Simulation summary

crystal; symmetry; case; method; remark; result; lab value
TiRhZn; C2/c; -; r²SCAN; -; electronic DOS in a window of about ±0.2 eV centered on the Fermi energy 0.580 states/eV per atom; -
Al2Pt; No. 140; -; optB86b-vdW; -; electronic DOS in a window of about ±0.4 eV centered on the Fermi energy 0.395 states/eV per atom; -
Cd6S5Se; No. 25; -; GGA-PBEsol; without LO-TO splitting; highest-frequency Γ mode without LO–TO splitting 290 cm⁻¹; -
CrBiO4; No. 15; -; HSE; doubtful: it relaxed to a cell whose proportions differ from the given one's by over 8%; net magnetization 0.17 Bohr magnetons per atom; -
Zn3Se2S; No. 36; -; MS2; doubtful: it includes the strain energy of another functional's geometry; alloy formation enthalpy from the P63mc parent compounds ZnS and ZnSe 4.711 meV atom⁻¹; -
Hf6N2O; No. 162; -; r2SCAN+rVV10; -; average volume per atom 15.2 Å³ per atom; -
SrCaBiBr; R3m; -; HSE; doubtful: it includes the strain energy of another functional's geometry; ΔHf -1.47 eV atom⁻¹; -
hexagonal diamond Sn; -; -; GGA-PBEsol; "metallic, and in good metals electrons carry most of the heat; the lattice part leaves out scattering by electrons, so may be too high"; "lowest zone-center optical phonon frequency (negative if imaginary) 26.33 cm⁻¹; direction-averaged lattice contribution to the thermal conductivity at room temperature 14.74 W/m-K; phonon thermal conductivity perpendicular to the c-axis at room temperature 14.69 W/m-K; lattice thermal conductivity κL along c at room temperature 14.84 W/m-K; lattice thermal conductivity (κxx + κyy + κzz)/3 at room temperature with one isotope per element 15.49 W/m-K"; Sn (I41/amd): thermal conductivity = 0.64 W/(cm K) (293 K), thermal conductivity = 74 W/(m K) (in the basal plane, 300 K), thermal conductivity = 0.516 W/(cm K) (along c, 298.2 K)
Ni3InSn2; No. 191; -; SG4; -; K0 128 GPa; -
VWCo2Sb2; P-4m2; -; GGA-PBEsol; -; ΔHf 0.05 eV atom⁻¹; -
ScAlNAs; No. 160; -; PET-OMat-S (machine-learned potential); -; lowest zone-center optical phonon frequency (negative if imaginary) 18.17 cm⁻¹; -
TaPd6Sn; No. 123; -; r²SCAN; -; ΔHf -0.49 eV atom⁻¹; -
ordered HgSe0.75Te0.25; No. 160; -; GGA-PBEsol; -; average volume per atom 30.2 Å³ per atom; -
SrCaTi2O6; No. 44; -; r²SCAN; -; mean separation ⟨d⟩ between strontium and its 5 closest neighbors 2.579 Å; -
Nb2VMn; No. 225; -; WC; -; "electronic DOS in a window of about ±0.2 eV centered on the Fermi energy 1.070 states/eV per atom; average Fermi velocity 4.284 10⁵ m/s"; -
HfNb3C4; No. 65; -; PET-OMat-S (machine-learned potential); -; average volume per atom 11.7 Å³ per atom; -
Cs2PtF4Cl2; No. 139; -; r²SCAN; -; average volume per atom 23.0 Å³ per atom; -
SiGe3; Imm2; -; GFN1-xTB (tight binding); -; average volume per atom 23.7 Å³ per atom; -
Pb4SSe2Te; P2/m; -; SevenNet-0 (machine-learned potential); -; K0 42 GPa; -
Sr2CdI6; P-31m; at 4.5 GPa; LDA; without LO-TO splitting; highest-frequency Γ mode without LO–TO splitting 181 cm⁻¹; -
Cu3SbS4; P-43m; -; HSE; -; average volume per atom 19.7 Å³ per atom; Cu3SbS4 (I-42m): volume = 19.55 Å³/atom (diffraction)
Mg2ZnO3; No. 15; -; AFQMC; -; cohesion energy 4.688 eV atom⁻¹; -
TiCu2Al; No. 216; using the TiCu2Ga cell parameters; GGA-PBEsol; -; "lowest zone-center optical phonon frequency (negative if imaginary) 174.8 cm⁻¹; electron-phonon coupling parameter 0.379; electron mean free path (EMFP) at room temperature 4.282 nm"; -
Y2AgGe; No. 38; -; GGA-PBEsol; -; ΔHf -0.64 eV atom⁻¹; -
ordered Ge0.875Si0.125; No. 8; strained +2.25% in shear between [100] and [010]; HISS+SOC; -; calculated bandgap 1.01 eV; -
NaLiCdO2; P3m1; +3% biaxial strain in the (11-20) plane, other dimensions held; r²SCAN; -; ε(0) 11.1; -
wolframite-type MgMoO4; P2/c; -2.4% biaxial strain in the (001) plane; r²SCAN; -; "maximum first-shell bond length around oxygen 2.151 Å; ε⊥ (normal to the (001) plane) 1.728 %"; -
ScZrSnC; P-6m2; -; PET-OMAD-S (machine-learned potential); -; "elastic stiffness coefficient c44 63.67 GPa; isotropic Poisson ratio (VRH) 0.235; longitudinal sound velocity vl (polycrystalline) 5.547 km/s; aggregate shear-wave velocity VS 3.266 km/s; Debye temperature from elastic wave velocities 413.7 K"; -
K3TaSeTe3; No. 160; +1.6% [1-100] uniaxial strain; DD-r2SCANH; -; calculated direct gap Eg,dir 2.753 eV; -
Si5C3Ge2; No. 119; biaxial ε∥ = +0.8%, (001) plane; GFN1-xTB (tight binding); -; average volume per atom 15.3 Å³ per atom; -
Ta4Au; Fmmm; -; PET-OMAD-S (machine-learned potential); -; average volume per atom 17.4 Å³ per atom; -
In2Au4AsBi; No. 139; -; HSE; doubtful: it relaxed to a cell whose proportions differ from the given one's by over 8%; electronic DOS in a window of about ±0.2 eV centered on the Fermi energy 0.306 states/eV per atom; -